Computed values

Ca3Fe2O4Cl2 in I4/mmm, on the lattice of Sr3Fe2O4Cl2
functional: DFT-r2SCAN
density of states within about 0.4 eV of the Fermi level: 0.178 states/eV per atom
spin polarisation near the Fermi level: -59.17 %
largest spin moment on one atom: 3.474 μB

CoCu3Sn4 in #164
functional: MACE-MPA-0 (machine-learned potential)
energy of formation: -0.02 eV per atom

Pu4As3P in #221
functional: DFT-r2SCAN
density of states within about 0.2 eV of the Fermi level: 1.420 states/eV per atom
spin polarisation near the Fermi level: 97.65 %
largest spin moment on one atom: 5.028 μB

Mg2SnO4 in C2/m
functional: DFT-r2SCAN
theoretical band gap: 3.22 eV

CrSi2 in P4/mmm
functional: HSEsol
remark: not the ground state
net moment: 0.63 μB per atom

FeCu2Al4 in #166
functional: DFT-r2SCAN
density: 5.094 g/cm³
mean distance to the nearest neighbour: 2.444 Å
lattice constant a: 4.080 Å
lattice constant c: 19.74 Å
shortest distance from Cu to another atom: 2.427 Å

BaAg2MnO4 in #23
functional: PBEsol+DMFT
largest lasting moment of a d shell in the paramagnet: 2.907 μB
largest instantaneous moment of a d shell: 3.129 μB

CoRhPt4 in #65
functional: DFT-PBEsol
net moment: 0.56 μB per atom

Rb4O8ICl3 in #44, uniaxial strain ∥ [010]: +2%, transverse dimensions constant
functional: DFT-r2SCAN
mean electron mass: 0.90 electron masses

EuGe2-type BaSi2
functional: PBEsol+D3(BJ)
density of states within about 0.2 eV of the Fermi level: 0.377 states/eV per atom
mean Fermi velocity: 5.907 10⁵ m/s

CrPt2Ga in #123
functional: DFT-r2SCAN
energy of formation: -0.54 eV per atom

HfZrTi2Fe2Ru2 in #115
functional: SevenNet-l3i5 (machine-learned potential)
bulk modulus: 187 GPa

Ga2AlN3 in P3m1, -2% biaxial strain in the (0001) plane
functional: GW (G0W0 from HSE06)
theoretical smallest direct gap: 4.467 eV
lab value: Ga2AlN3 (alloy, P63mc): band gap 4.09 eV (film, photoluminescence peak)

MoRu5 in #65
functional: PET-OMat-S (machine-learned potential)
volume: 14.1 Å³ per atom

W3Sn in #223
functional: DFT-PBEsol
density of states within about 0.2 eV of the Fermi level: 0.534 states/eV per atom
shear modulus (Hill average): 116.9 GPa
Young's modulus (Hill average): 305.2 GPa
elastic constant C11: 482.4 GPa
elastic constant C12: 150.2 GPa
elastic constant C44: 92.18 GPa

FeS in #187, in the TiS lattice
functional: PBEsol+SOC
density of states within about 0.2 eV of the Fermi level: 0.833 states/eV per atom
largest spin moment on one atom: 2.682 μB
largest orbital moment on one atom, in size: 0.061 μB
lab value: unstrained FeS (hexagonal): ordered moment 4 μB (for Fe, neutron diffraction)

MoOs3 in #59
functional: DFT-PBEsol
density of states within about 0.2 eV of the Fermi level: 0.769 states/eV per atom

Li3MgPt4Zn4 in #8
functional: PET-OMat-S (machine-learned potential)
bulk modulus: 103 GPa

Hf4N3 in #12, ε_biax = -3% in the (001) plane, all other strains zero
functional: DFT-r2SCAN
mean distance to the nearest neighbour: 2.192 Å
shortest distance from N to its first shell of neighbours: 2.185 Å
longest distance from N to its first shell of neighbours: 2.249 Å

Ir3Cd7 in #229, (111) in-plane biaxial strain of -1.5%
functional: DFT-r2SCAN
lattice constant a: 9.411 Å
density: 10.87 g/cm³
mean distance to the nearest neighbour: 2.741 Å
shortest distance from Ir to its first shell of neighbours: 2.709 Å
longest distance from Ir to its first shell of neighbours: 2.824 Å
strain normal to the (111) plane: 2.009 %

ZrTiGe2O8 in #82
functional: DD-r2SCANH
theoretical smallest direct gap: 4.957 eV

ZnIn2GeAs4 in #121, in the ZnIn2SnAs4 lattice
functional: DFT-PBEsol
mean distance to the nearest neighbour: 2.546 Å
mean distance from the Ge site to its 4 nearest neighbours: 2.503 Å

A15 V3Au
functional: BEEF-vdW
density of states within about 0.2 eV of the Fermi level: 1.821 states/eV per atom
shear modulus (Hill average): 64.75 GPa
Young's modulus (Hill average): 174.0 GPa
elastic constant C11: 342.5 GPa
elastic constant C12: 107.0 GPa
elastic constant C44: 42.39 GPa

SrTi2ZrO6 in #123
functional: TPSS
density of states within about 0.2 eV of the Fermi level: 0.491 states/eV per atom